First-principles data

Within PET-OMat-S (machine-learned potential), ordered Mo0.25W0.75 [Immm] is found to have an atomic volume of 16 Å³ per atom. Within rVV10, ScSnSbTe4 [R3m] (-1% uniaxial strain along [0001]) is found to have an atomic volume of 33 Å³ per atom. As measured, unstrained RuAl (Pm-3m) has a volume of 13.39 Å³/atom (diffraction). B2 RuAl [Pm-3m] (-1% biaxial strain in the (110) plane) was studied in LDA, where its atomic volume equals 13 Å³ per atom. Within r2SCAN, In4NAs3 [P3m1] (at 6 GPa) is found to have an atomic volume of 23 Å³ per atom. Within PET-OMAD-S+D3(BJ) (machine-learned potential), InCl2Br [C2/m] is found to have an atomic volume of 26 Å³ per atom. Within HSEsol+SOC, Au3Cu2Sn [R32] is found to have an atomic volume of 18 Å³ per atom. Sc2AlP [Cmcm] was studied in HISS, where its atomic volume equals 20 Å³ per atom. Within r2SCAN, ordered Mg0.2Hg0.2Zn0.6Te [R3m] is found to have an atomic volume of 31 Å³ per atom. Within r2SCAN, VIrCo [P63/mmc] (+0.75% biaxial strain in the (0001) plane) is found to have an atomic volume of 12 Å³ per atom. Se2S [C2] was studied in HSE06+D3, where its atomic volume equals 29 Å³ per atom. ordered Mg0.25Cd0.5Hg0.25S [P3m1] was studied in LDA, where its atomic volume equals 24 Å³ per atom. Within PBEsol, ordered Mg0.5Zn0.5O [P4/nmm] is found to have an atomic volume of 10 Å³ per atom. YFe2GeSi [I4mm] (+1.5% biaxial strain in the (001) plane) was studied in HSE06 (remark: doubtful: it relaxed to a cell whose proportions differ from the given one's by over 8%), where its atomic volume equals 17 Å³ per atom. SrCu2In5 [C2/m] was studied in r2SCAN, where its atomic volume equals 23 Å³ per atom. YAl2ScO6 [P1] was studied in PBEsol, where its atomic volume equals 11 Å³ per atom. B2AsN [P-4m2] (at 4 GPa) was studied in r2SCAN, where its atomic volume equals 9 Å³ per atom.